Calculated properties

PZT 50/50 (Pb2ZrTiO6) (Pmm2, No. 25) was studied in PBEsol, where its a equals 4.008 Å, its cell length b equals 7.934 Å and its c equals 4.274 Å. Co4HfZrSi4 (C2/m, No. 12) was studied in PBE, where its a equals 10.33 Å, its cell length b equals 3.735 Å, its c equals 7.471 Å, its density ρ equals 7.632 g/cc, its average nearest-neighbor distance ⟨d_NN⟩ equals 2.367 Å and its angle β between the conventional lattice vectors a and c equals 111.2 deg. Within PBE+D3(BJ), TaPtS3Se (P3m1, No. 156) is found to have an a of 6.957 Å and a c of 10.97 Å. A Nb-on-Ta substitution (Nb_Ta) in lutetium tantalate (LuTaO4) (P2/c, No. 13) (1 of 4 replaced) was studied in PBE, where its a equals 5.011 Å, its cell length b equals 5.739 Å, its c equals 5.242 Å, its average distance from the dopant site to its 6 nearest neighbors equals 2.024 Å and its ΔV_atom/V_atom equals -0.309 %. Within PBEsol, Ti3NbCo8 (P-4m2, No. 115) is found to have an a of 4.644 Å and a c of 6.568 Å. Within r2SCAN, Pb4SnS3Te2 (I4mm, No. 107) is found to have an a of 4.370 Å, a c of 30.97 Å, a density ρ of 7.292 g/cc, an average nearest-neighbor distance ⟨d_NN⟩ of 2.947 Å and a minimum distance between any two atoms of 2.800 Å. Within PBE, a Cu-on-Zn substitution (Cu_Zn) in zinc silicon nitride (ZnSiN2) (P3m1, No. 156) (1 of 9 replaced) is found to have an a of 3.058 Å, a c of 5.291 Å, an average distance from the dopant site to its 4 nearest neighbors of 1.999 Å and a ΔV_atom/V_atom of -0.576 %. Within PBEsol, TiGeSi (C2/c) is found to have an a of 4.872 Å, a cell length b of 8.362 Å, a c of 4.947 Å, a density ρ of 5.619 g/cc, an average nearest-neighbor distance ⟨d_NN⟩ of 2.563 Å and an angle β between the conventional lattice vectors a and c of 119.4 deg. Within PBEsol, Li4MoCrO8 (Amm2) is found to have an a of 6.291 Å, a cell length b of 5.807 Å and a c of 8.540 Å. Within r2SCAN, pyrite-type palladium diselenide is found to have an a of 6.238 Å. Within PBEsol, InGaPAs (I2_12_12_1, No. 24) is found to have an a of 5.749 Å, a cell length b of 5.752 Å, a c of 11.58 Å, a density ρ of 5.037 g/cc, an average nearest-neighbor distance ⟨d_NN⟩ of 2.444 Å and an average distance from Ga to its 4 nearest neighbors of 2.429 Å. Within r2SCAN, Al substituting for Si (site 3 of 5) in Sn2Si5Ge7 (Cm) (1 in 15) is found to have an a of 6.975 Å, a cell length b of 4.025 Å, a c of 23.40 Å, an average distance from the dopant site to its 4 nearest neighbors of 2.472 Å and a ΔV_atom/V_atom of 0.288 %. Within PBE, Si4Ge3C (P-43m, No. 215) is found to have an a of 5.298 Å. Within PBEsol, GeSiCSn (R3m, No. 160) is found to have an a of 3.728 Å and a c of 18.39 Å. Within r2SCAN, TlBS3 (P2_1/c, No. 14) is found to have an a of 6.945 Å, a cell length b of 11.91 Å, a c of 5.791 Å, a density ρ of 4.706 g/cc, an average nearest-neighbor distance ⟨d_NN⟩ of 2.169 Å and an angle β between the conventional lattice vectors a and c of 113.5 deg. Measurements on it find a = 6.874, b = 11.739, c = 5.775 Å (X-ray diffraction, on the paper's own axes). Within PBE, C49 TiSi2 (Cmcm) is found to have an a of 3.547 Å, a cell length b of 13.56 Å, a c of 3.578 Å, a density ρ of 4.017 g/cc, an average nearest-neighbor distance ⟨d_NN⟩ of 2.503 Å and a minimum distance between any two atoms of 2.402 Å. Measurements on it find a density of 3.85 g/cm³ (C49, X-ray). Measurements on TiSi2 (Cmcm) find a = 3.55, b = 13.49, c = 3.55 Å (film, X-ray diffraction, on the paper's own axes).